DFT results

L12 MnPt3 (space group Pm-3m) by RPBE → net magnetization 1.05 μB/atom; vs measured: net moment = 1.01 μB/atom (give or take 0.08, on a bulk sample)
intermetallic CoCu₃In₄ (space group P3m1, #156) by PW91 → net magnetization 0.15 μB/atom
intermetallic PtFe₃ (space group P4/mmm, #123), on the lattice of MnFe3 by LAK → net magnetization 2.27 μB/atom; vs measured: unstrained PtFe3 (Cu3Au (L1_2) type, ordered, Pm-3m): saturation moment per atom = 2.2 μB (extrapolated to 0 K, magnetization)
ZrFe6Ge6 (space group P6/mmm) by DFT (PBE) → net magnetization 0.00 μB/atom